Computed values

C2 Hf1 Si1 (P3m1), under 6 GPa | AM05 | volume 12.5 Å³ per atom
defect chalcopyrite CdAl2S4 (I-4) | PET-OMAD-S (machine-learned potential) | shear modulus (Hill average) 22.74 GPa | Young's modulus (Hill average) 57.50 GPa | elastic constant C11 61.47 GPa | elastic constant C12 28.10 GPa | elastic constant C13 32.67 GPa | elastic constant C33 55.70 GPa
Ge1 Hf2 (I4/mcm) | PBEsol | resistivity at 300 K 21.9 μΩ cm [lab value: resistivity 40 μΩ cm (polycrystal, 293 K, four-probe)]
C1 N2 Nb2 W1 (P3m1) | PET-MAD-S 1.6 (machine-learned potential) (remark: without LO-TO splitting) | highest zone-center phonon frequency 687 cm⁻¹
Ba1 Hg1 O2 (R-3m), ε_biax = -1.5% in the (0001) plane, all other strains zero | SCAN | theoretical band gap 2.91 eV
cubic BN, -3% [110] uniaxial strain | PBEsol (remark: without LO-TO splitting) | highest zone-center phonon frequency 1117 cm⁻¹ [lab value: unstrained BN (zinc blende, F-43m): highest zone-centre phonon 1055 cm⁻¹ (UV Raman)]
C1 Ca1 N2 (R-3m) | PBEsol | hole mass (harmonic mean over directions) 0.821 m_e
CdHgS2 (P-4m2) | PET-MAD-S 1.6 (machine-learned potential) (remark: without LO-TO splitting) | highest zone-center phonon frequency 273 cm⁻¹
GaSc3N4 (R-3m) | PBEsol | lowest optical phonon at the zone centre (negative if imaginary) 106.0 cm⁻¹ | mean lattice thermal conductivity at 300 K 10.31 W/(m K) | lattice thermal conductivity across the c axis at 300 K 12.72 W/(m K) | lattice thermal conductivity along the c axis at 300 K 5.478 W/(m K) | mean lattice thermal conductivity at 300 K with a single isotope of each element 10.34 W/(m K)
Al1 B1 N2 (R-3m) | PBEsol | density 4.030 g/cm³ | mean distance to the nearest neighbour 1.861 Å | lattice constant a 2.676 Å | lattice constant c 13.12 Å | mean distance from the B site to its 6 nearest neighbours 1.827 Å
ordered AlP0.5As0.5 (P-4m2), +1% equibiaxial strain in (001) | PBEsol | longitudinal speed of sound in a polycrystal 6.613 km/s | transverse speed of sound in a polycrystal 3.743 km/s | elastic Debye temperature 443.4 K
half-Heusler LuPdSb (F-43m) | PBEsol (remark: without LO-TO splitting) | highest zone-center phonon frequency 161 cm⁻¹